First-principles data

We ran GW (G0W0 from PBE) on ordered AlSe0.5S0.5 (P3m1) ((0001)-plane biaxial strain: +0.8%) and found that its computed smallest direct gap is 3.439 eV. We ran revPBE on Sr2TiGeO6 (Fm-3m) and found that its computed smallest direct gap is 2.652 eV. We ran GLLB-SC on vacancy-ordered double perovskite Rb2SnBr6 (in the unit cell of Rb2SnCl6) and found that its computed smallest direct gap is 2.270 eV. When Ga3As2Sb (I-4m2) is calculated with PBE0, the computed smallest direct gap is 1.191 eV. When In0.5Al0.5N (alloy, wurtzite, P63mc) is measured, the optical gap is 2.56 eV (film, sputtered on sapphire, degenerate n-type 10^20-10^21 cm-3, Burstein-Moss shifted). When ordered In0.5Al0.5N (Pmn2_1) is calculated with r2SCAN+D4, the computed smallest direct gap is 1.522 eV. We ran rev-vdW-DF2 on GeBi2Sb2Te7 (P-3m1) ((0001)-plane biaxial strain: +1%) and found that its computed smallest direct gap is 0.204 eV. We ran LAK on cubic SrZrO3 and found that its computed smallest direct gap is 4.350 eV. We ran GGA-PBE on MgZnF4 (Cmmm) (+4.5% shear strain between [010] and [001]) and found that its computed smallest direct gap is 4.819 eV. When an ultrathin sheet of ordered Ga2Se1.5Te1.5 is calculated with HSE06, the computed smallest direct gap is 1.339 eV. Experiment gives MgO (Fm-3m) at ambient pressure a band gap of 7.8 eV. When MgO (Fm-3m) (at 5 GPa) is calculated with HSE06, the computed smallest direct gap is 6.795 eV. When Rb2AuCuO2 (C2/m) (in the unit cell of Cs2AuCuO2) is calculated with B3LYP, the computed smallest direct gap is 2.534 eV. As measured, SnO2 (P42/mnm) has a band gap of 3.6 eV (300 K, optical). When rutile SnO2 (P4_2/mnm) is calculated with PBEsol+U, the computed smallest direct gap is 0.886 eV. We ran LDA on WSTe (P-3m1) and found that its computed smallest direct gap is 1.548 eV. We ran HSE03 on K5NaSe3 (P-62m) and found that its computed smallest direct gap is 1.778 eV. When Sc2Ge2S5 (P-3m1) is calculated with rev-vdW-DF2, the computed smallest direct gap is 0.944 eV. When GeSi5 (P3m1) ((0001)-plane biaxial strain: +1.5%) is calculated with LDA (VWN), the computed smallest direct gap is 1.010 eV. Experimentally, MgZnO2 (alloy, P63mc) has a band gap of 4.5 eV (film). We ran PBE0@PBE on MgZnO2 (R-3m) and found that its computed smallest direct gap is 5.251 eV. We ran HSE06 on Ni2AsBr (P-4m2) and found that its computed smallest direct gap is 1.006 eV. We ran GGA-PBE on Pb2TiSnO6 (Pmm2) and found that its computed smallest direct gap is 1.894 eV. Experiment gives SrO (NaCl structure, Fm-3m) a smallest direct gap of 5.79 eV (2 K, at X). When zinc-blende SrO is calculated with TPSS, the computed smallest direct gap is 3.563 eV. When MgGeO2 (Cm) (at p = 2 GPa) is calculated with HSE06@PBE, the computed smallest direct gap is 2.630 eV. We ran HSE06 on PbZnO2 (Pmma) and found that its computed smallest direct gap is 2.069 eV. We ran HSE06@PBE on an ultrathin sheet of SnBi2Te4 and found that its computed smallest direct gap is 1.141 eV. When LiBiHf2O6 (C2/m) ((001)-plane biaxial strain: +1.6%) is calculated with PW91, the computed smallest direct gap is 3.317 eV. We ran GLLB-SC on ordered Ba0.5Sr0.5Hf0.5Zr0.5O3 (Pmmm) (applied [001]–[010] shear of +2.25%) (remark: doubtful: the cells may differ in a second way, such as a distortion that only some of them made, so their differences needn't come from the stated change) and found that its computed smallest direct gap is 6.584 eV. We ran HSE06@PBE on Al4P3N (P-43m) and found that its computed smallest direct gap is 1.391 eV. We ran GW (G0W0 from PBE) on ordered Cd0.5Zn0.5S (P3m1) (+1.5% axial strain in the [1-100] direction) and found that its computed smallest direct gap is 2.209 eV. When ordered WS1.25Se0.75 (Pm) ((001)-plane biaxial strain: -1%) is calculated with GW (G0W0 from PBE), the computed smallest direct gap is 1.478 eV. In the lab, unstrained ZnS (4H, P63mc) shows a band gap of 3.85 eV. When 4H-ZnS (P6_3mc) ((0001)-plane biaxial strain: -1.6%) is calculated with HSE06@PBE, the computed smallest direct gap is 3.218 eV. We ran vdW-DF2 on cubic CsPbBr3 (Pm-3m) and found that its computed smallest direct gap is 1.971 eV. When La3YAl4O12 (Im-3m) is calculated with HSE06@PBE, the computed smallest direct gap is 5.168 eV. When H2CdO2 (P3m1) is calculated with HSE06, the computed smallest direct gap is 3.474 eV.